Simulation summary

Q: What does PBEsol give for L12 Fe3Pd (Pm-3m, cubic)?
A: The density is 9.213 g/cm³, the mean distance to the nearest neighbour is 2.594 Å, the lattice constant a is 3.669 Å and the mean distance from the Pd site to its 12 nearest neighbours is 2.594 Å.
Experiment gives it a = 3.818 Å (diffraction).